Calculations on orthorhombic ZnGeN2 (Pna21) with PET-OMAD-S (machine-learned potential) yield a V/N of 11.3 Å³/atom. In experiments on it, the volume is 11.40 Å³/atom (diffraction). Calculations on intermetallic Pb2Pd3Ga (R-3m, No. 166) with DFT (PBE) yield a V/N of 19.5 Å³/atom. With r2SCAN meta-GGA, we obtain for the indium iodide InI (P63/mmc, No. 194) a V/N of 53.1 Å³/atom. Experimentally, InI (Cmcm) has a volume of 37.20 Å³/atom (diffraction). Calculations on antiperovskite Fe2Ni2N (P4/mmm, No. 123) ((001) plane strained biaxially by +2.4%) with MACE-MPA-0 (machine-learned potential) yield a V/N of 10.8 Å³/atom. With DFT (PBE), we obtain for K2TaVO6 (P4/mmm) a V/N of 12.2 Å³/atom. Calculations on the potassium lutetium titanium oxide KLuTi2O6 (Amm2, No. 38) with r2SCAN meta-GGA yield a V/N of 11.7 Å³/atom. Calculations on C15 TaV2 (Fd-3m, No. 227) ((001) plane strained biaxially by +1.2%) with PET-OMAD-S (machine-learned potential) yield a V/N of 14.7 Å³/atom. Measurements on unstrained TaV2 (Fd-3m) find a volume of 15.29 Å³/atom (diffraction). With rev-vdW-DF2, we obtain for BeAu2SiC2 (P-6m2, No. 187) a V/N of 13.2 Å³/atom. Calculations on LiAsCr4O8 (I-4m2, No. 119) ((001) plane strained biaxially by +1%) with PET-OMat-S (machine-learned potential) yield a V/N of 11.3 Å³/atom. Calculations on Hf2WVO8 (Cmmm) with CHGNet 0.3.0 (machine-learned potential) yield a V/N of 12.2 Å³/atom. With DFT (PBEsol), we obtain for the potassium lanthanum tin oxide KLaSn2O6 (I-42m, No. 121) a V/N of 13.2 Å³/atom. With PET-MAD-S 1.6 (machine-learned potential), we obtain for the tin carbide SnC (P63mc, No. 186) (P63mc (form 1) before relaxation) a V/N of 16.1 Å³/atom. Calculations on the lead titanium tin oxide Pb2TiSnO6 (Fm-3m, No. 225) (-1% [110] uniaxial strain) with PET-MAD-S 1.6 (machine-learned potential) yield a V/N of 12.8 Å³/atom. With r2SCAN meta-GGA, we obtain for intermetallic LiAuSn2 (P-3m1, No. 164) (-0.5% [0001] uniaxial strain) a V/N of 22.6 Å³/atom. Calculations on the zirconium hafnium oxide ZrHfO4 (P21/c, No. 14) with MACE-MPA-0+D3(BJ) (machine-learned potential) yield a V/N of 12.9 Å³/atom. Calculations on Sn2Ge5Si (P3m1, No. 156) with r2SCAN meta-GGA yield a V/N of 25.4 Å³/atom.